First-principles data

Task: estimate the DFT-r2SCAN result for LaPtAs [P63/mmc].
Answer: volume 23 Å³/atom

Q: What does PET-OMat-S (machine-learned potential) give for Mg6Se4TeS [Cm]?
A: The volume is 27 Å³/atom.

Q: What does GAM give for CaY3Pt4Cd2 [C2]?
A: The volume is 23 Å³/atom.

Q: What does DFT (LDA) give for TaAs [I41md]?
A: The volume is 17 Å³/atom.

Task: estimate the DFT-r2SCAN result for BaGa3Sn [I4mm].
Answer: volume 25 Å³/atom

Task: estimate the PET-OMat-S (machine-learned potential) result for RhNiCu2 [Pmm2].
Answer: volume 12 Å³/atom

Task: estimate the SCAN+rVV10 result for YMo2Si2C [P4/mmm].
Answer: volume 15 Å³/atom

Q: What does DFT-PBEsol give for Sc3Rh2Zn [P4/mmm]?
A: The volume is 17 Å³/atom.

Task: estimate the HISS+SOC result for Rb2NaTa3O9 [P-3m1].
Answer: volume 13 Å³/atom

Task: estimate the DFT (LDA) result for Ge3S3Se2Te [P3m1].
Answer: volume 21 Å³/atom

In experiments on BNbO4 (I41/amd), the volume is 8.81 Å³/atom (diffraction).
Q: What does LDA+U give for BNbO4 [I-4]?
A: The volume is 18 Å³/atom.

Task: estimate the SCAN+rVV10 result for RuPdZn2 [Fm-3m].
Answer: volume 13 Å³/atom

Task: estimate the PET-OMat-S (machine-learned potential) result for Na2Hf2O5 [C2/m] (+0.75% uniaxial strain along [100]).
Answer: volume 17 Å³/atom

Q: What does MACE-MPA-0 (machine-learned potential) give for Be5Pd [F-43m]?
A: The volume is 9 Å³/atom.

As measured, Zr2N2S (P-3m1) has a volume of 14.43 Å³/atom (diffraction).
Q: What does DFT-HSE06 give for Zr2N2S [I4/mmm]?
A: The volume is 20 Å³/atom.

Task: estimate the DFT-PBEsol result for MgCuIn [F-43m].
Answer: volume 20 Å³/atom

Task: estimate the BEEF-vdW result for Ir3Pt [P4/mmm].
Answer: volume 15 Å³/atom

As measured, YIr3B2 (C2/m) has a volume of 13.18 Å³/atom (diffraction).
Q: What does DFT-HSE06 give for YIr3B2 [P6/mmm]?
A: The volume is 13 Å³/atom.

Q: What does SevenNet-l3i5 (machine-learned potential) give for CaO2 [Cmcm]?
A: The volume is 14 Å³/atom.

As measured, VTe2 (C2/m) has a volume of 24.47 Å³/atom (diffraction).
Q: What does vdW-DF2 give for 2H-vanadium(IV) telluride?
A: The volume is 30 Å³/atom.

Q: What does DFT-HSE06 give for PbBi2SnO6 [R3]?
A: The volume is 16 Å³/atom.

Q: What does DFT-PBEsol give for Ac4N2O3 [C2/m]?
A: The volume is 21 Å³/atom.

Task: estimate the WC result for SnGeSeTe [P4mm].
Answer: volume 28 Å³/atom

Q: What does optPBE-vdW give for CsVTe2 [C2/c]?
A: The volume is 41 Å³/atom.

Task: estimate the rVV10 result for Zn2LaPtGa [I4mm].
Answer: volume 21 Å³/atom

Q: What does DFT-PBEsol give for ScGaAl2N4 [Cm] (-1% uniaxial strain along [001])?
A: The volume is 12 Å³/atom.

Q: What does SOGGA11 give for HfTiTaPd [P4mm]?
A: The volume is 18 Å³/atom.

Task: estimate the PET-OMat-S (machine-learned potential) result for Rb2TiBr4Cl2 [I4/mmm].
Answer: volume 33 Å³/atom

Q: What does DFT-PBEsol give for kesterite CuAgZnSnS4?
A: The volume is 21 Å³/atom.

Task: estimate the SCAN+rVV10 result for TiWSe2Te2 [P3m1].
Answer: volume 24 Å³/atom

Measurements on AgAlTe2 (I-42d) at ambient pressure find a volume of 29.31 Å³/atom (diffraction).
Task: estimate the DFT-PBEsol result for chalcopyrite silver aluminum ditelluride (at 4 GPa).
Answer: volume 28 Å³/atom

Q: What does DFT-r2SCAN give for VTa2NbC4 [Pmmm]?
A: The volume is 11 Å³/atom.